Simulation summary

## Mn2Ni3Sb [P-3m1]
PBE results
volume: 13.4 Å³/atom

## Ag3Cu3Sn2 [Pmm2]
SevenNet-l3i5 (machine-learned potential) results
E_f: 0.05 eV per atom

## ThSe2 [Pnma]
HSE06 results
computed energy band gap: 1.35 eV

## NaCl-type SY
PBE results
mass per unit volume: 4.754 g cm⁻³
nearest-neighbor distance averaged over all atoms: 2.764 Å
a-axis lattice constant: 5.529 Å
⟨d⟩ from the Y site to its 6 NNs: 2.764 Å
expt.: density = 4.95 g/cm³ (cubic, theoretical density), a = 5.493 Å (NaCl type, 298 K)

## FeSi2 [P4/mmm]
PBE results
a-axis lattice constant: 2.703 Å
c lattice constant: 5.139 Å
mass per unit volume: 4.953 g cm⁻³
nearest-neighbor distance averaged over all atoms: 2.349 Å
expt.: a = 2.69, c = 5.134 Å (tetragonal), density = 4.74 g/cm³ (tetragonal, 298 K)

## Ga5AlSb6 [Cm]
PBE results
volume: 30.5 Å³/atom

## O3ScTi [R-3c]
SevenNet-l3i5 (machine-learned potential) results
E_f: -3.05 eV per atom

## CrI2 [P21], uniaxial [100] strain of -3%
PBE+D3(BJ) results
max. atomic spin moment m_s: 3.374 μB
E_strain: 5.562 meV atom⁻¹
uniaxial stress σ (positive in tension): -1.855 GPa
expt.: unstrained CrI2 (Cmc21): ordered moment = 2.95 μB (for Cr, 8 K, time-of-flight neutron powder diffraction)

## rock-salt AgCl [Fm-3m], +1% biaxial strain in the (001) plane
LDA results
volume: 19.4 Å³/atom
expt.: unstrained AgCl (Fm-3m): volume = 21.33 Å³/atom (diffraction)

## Hf2TaY [Pmm2], (001) biaxial strain, ε = -0.8%
PBE results
density of states within about 0.2 eV of the Fermi energy: 0.987 states/eV per atom
E_strain: 1.709 meV atom⁻¹
avg. in-plane stress (+ = tension): -1.448 GPa

## Fe2MnNi5Pd4 [Pmm2]
PET-OMat-S (machine-learned potential) results
B_0: 137 GPa

## W3MoSe4Te4 [P3m1], -1% biaxial strain in the (0001) plane
rev-vdW-DF2 results
E_strain: 2.974 meV atom⁻¹
avg. in-plane stress (+ = tension): -1.927 GPa

## AsB6P3Sb2 [Pm]
PBE results
remark: doubtful: it includes the strain energy of another functional's geometry
E_f: 0.01 eV per atom

## S2Si, two-dimensional structure, in the GeS2 lattice
HSEsol results
computed energy band gap: 2.71 eV

## 10H-SiC [P3m1], +3.6% uniaxial strain along [1-100]
PET-MAD-S 1.6 (machine-learned potential) results
E_strain: 17.66 meV atom⁻¹
uniaxial stress σ (positive in tension): 15.01 GPa

## AgInSSe [Cc], in the AgGaSSe lattice
PBEsol results
hole effective mass (harmonic mean over directions): 0.204 m_0

## GaIn3Te4, two-dimensional structure, biaxial in-plane strain ε = +1.5%
PBE results
computed energy band gap: 1.05 eV

## OPbS [P4/nmm]
PBE results
remark: doubtful: it includes the strain energy of another functional's geometry
E_f: -0.16 eV per atom

## CSiTaZr [R3m]
LDA results
remark: doubtful: it includes the strain energy of another functional's geometry
E_f: -0.60 eV per atom

## ZrGeO4 [P-4m2]
PBEsol results
CBM effective mass: 0.26 m_0

## Mo2NbW2 [Fmmm], uniaxial [100] strain of +2%
PET-MAD-S 1.6 (machine-learned potential) results
E_strain: 4.832 meV atom⁻¹
uniaxial stress σ (positive in tension): 4.761 GPa

## BaSrZr2O6 [R3m]
PBE results
mass per unit volume: 5.652 g cm⁻³
nearest-neighbor distance averaged over all atoms: 2.234 Å
a-axis lattice constant: 5.931 Å
c lattice constant: 14.56 Å
⟨d⟩ from the Zr site to its 3 NNs: 2.079 Å

## MoS4W [P-6m2], +3% (0001) biaxial strain, out-of-plane dimension fixed
PBE+D3(BJ) results
minimum optical phonon frequency ω_min at the Γ point (imaginary modes negative): 27.56 1/cm

## AsSe3Sn, two-dimensional structure, uniaxially strained in-plane by +4.8%, normal to a shortest lattice vector, remaining dimensions unchanged
PBEsol results
E_strain: 10.00 meV atom⁻¹
σ_2D (uniaxial, tensile positive): 1.604 N/m